Computed values

Formula  Symmetry  System  Theory  Remark  top zone-centre optical mode [1/cm]  observed
ordered Sr₂Zn₀.₅Cd₀.₅Pb₂OS₆  P4̄, No. 81  -  PBEsol  without LO-TO splitting  507  -
Ni2CoCuSn4  P-3m1  -  PBEsol  without LO-TO splitting  257  -
Hg₃SeTe₂  I4̄m2, No. 119  -  r²SCAN  without LO-TO splitting  148  -
Au₆Si  P4/mmm, No. 123  -  HSE06  without LO-TO splitting  266  -
gamma-trilithium phosphate  -  -  PBEsol  without LO-TO splitting  1123  highest zone-centre phonon 1153 cm⁻¹ (powder, infrared absorption)
Sc₂Ti₂BiSb  I4mm, No. 107  -  PBEsol  without LO-TO splitting  264  -
Pd2NiSi4  C2/m  -  PBEsol  doubtful: it relaxed to a cell whose proportions differ from the given one's by over 8%; without LO-TO splitting  359  -
Sm₂Ir₃PdSi₄  P4̄m2, No. 115  -  SevenNet-0 (machine-learned potential)  without LO-TO splitting  380  -
LuWO₄  Cmmm, No. 65  -  HSE06  without LO-TO splitting  829  -
LuAu₂  P6/mmm, No. 191  +3.6% uniaxial strain along [0001], other dimensions held  vdW-DF-cx  without LO-TO splitting  162  -
Fe3CoPtNi7  Pmmm  -  EAM (force field)  without LO-TO splitting  306  -
Zr₆NiIn₂  P6̄2m, No. 189  -  SevenNet-l3i5 (machine-learned potential)  without LO-TO splitting  204  -
ZnFeCr₃AlSe₈  R3m, No. 160  -  MACE-MPA-0 (machine-learned potential)  not the ground state; without LO-TO splitting  295  -
Hf₂PtNiGe₂  R3m, No. 160  -  PBEsol  without LO-TO splitting  249  -
Hf₂NbSi₂Ge  Cmmm, No. 65  -  PET-MAD-S 1.6 (machine-learned potential)  without LO-TO splitting  339  -
ordered Mg₀.₂₅Hg₀.₇₅S₀.₅Se₀.₅  Fmm2, No. 42  -  PET-OMAD-S (machine-learned potential)  without LO-TO splitting  330  -